First-principles data

Nd4Ti3SnO14 (R-3m), (21-31) surface / r2SCAN meta-GGA / surface formation energy 1.21 J/m²
NaGaP (C2/m) / a fit to the RPA's screening (on r²SCAN's bands) / range-separation parameter 1.13 Å⁻¹
Fe4Ni5Zn (Pmmm, #47), (110) surface / r2SCAN meta-GGA / WF 4.85 eV
LaGaTe2 (R-3m, #166) / r²SCAN+rVV10 / volume 33.9 Å3/atom
Na2Mg5(PO4)4 (P-1, #2) / HSE06 hybrid DFT / calculated direct band gap 7.03 eV
NaGdO2 (I41/amd, #141) / an estimate of Ce³⁺'s light (PBEsol ΔSCF and a learned potential's force constants) / estimated Stokes shift of the Ce³⁺ emission 0.26 eV / estimated FWHM of each of the two Ce³⁺ emission bands at 300 K 211 meV
Mn2ZnC (P63/mmc, #194) / r2SCAN meta-GGA / theoretical density 6.79 g/cm³ / energy relative to the most stable decomposition products 23 meV/atom / cohesive energy (E_coh) 3.96 eV per atom / D(EF) 0.35 per eV per atom
CsK2ScV2O8 (P-3m1, #164) / HSE06 hybrid DFT / calculated direct band gap 4.83 eV
wolframite NiWO4 / HSE06 hybrid DFT / volume 10.7 Å3/atom [experiment: volume 10.65 Å³/atom (diffraction)]
Al2S3 (P-3m1), (0001) surface / r²SCAN+rVV10 / valence band maximum below the vacuum level 7.21 eV
RbPdCd3 (Imma) / r2SCAN meta-GGA / total magnetic moment per atom 0.00 μ_B/atom
Mg3BN3 (P63/mmc) / TASK / calculated difference between the minimum direct gap and the fundamental gap with the TASK functional 0.00 eV
K2Zn5As4 (Cmcm, #63) / r²SCAN+rVV10 / theoretical density 5.04 g/cm³ / energy relative to the most stable decomposition products -3 meV/atom / cohesive energy (E_coh) 2.49 eV per atom
Ti13O22 (P-1, #2) / r2SCAN meta-GGA / volume 10.7 Å3/atom
TbCu4Ag (F-43m, #216) / r2SCAN meta-GGA / B0 120 GPa
Bi11In20RuSe48 (P1, #1) / r²SCAN+rVV10 / site magnetic moment (max.) 3.03 Bohr magnetons / μ0M 0.00 T / FM stabilisation energy against the most favourable competing order -3 meV per magnetic atom
ordered NbGa1.5Al1.5 (P-4m2, #115), (001) surface / r2SCAN meta-GGA / surface formation energy 1.88 J/m²
InSbS3 (Pnma, #62) / G0W0 with spin-orbit coupling / calculated electronic band gap 2.25 eV
ordered Hf0.5Zr2.5N2 (C2/m, #12), C_i / r2SCAN meta-GGA / binding energy of a single interstitial C atom 2.53 eV / volume change on inserting one C atom 1.8 Å3 / Δμ_tot of the cell upon incorporation of a single C atom 0.00 Bohr magnetons
SmCrTeO6 (P-31c, #163), (10-12) surface / the study of adsorption in HSE06 (starting from r²SCAN's structures) / HSE06 adsorption energy of CO -0.56 eV
ZrMoN (P4/nmm, #129), (001) surface / RPBE / DFT (RPBE) adsorption energy for H* 0.60 eV / RPBE Ead(OH) -0.53 eV / ΔE(*H) − ΔE(*OH) (GGA-RPBE) 1.13 eV
Sr5Si2N6 (C2/c, #15), (11-1) surface / r2SCAN meta-GGA / surface formation energy 0.90 J/m²
RuCuZn2 (P4/mmm, #123) / r2SCAN meta-GGA / shear modulus μ 78 GPa / elastic modulus 204 GPa
Sr8Fe3N8 (C2/m, #12) / r2SCAN meta-GGA / theoretical density 4.56 g/cm³ / energy relative to the most stable decomposition products 13 meV/atom / cohesive energy (E_coh) 4.29 eV per atom / D(EF) 0.16 per eV per atom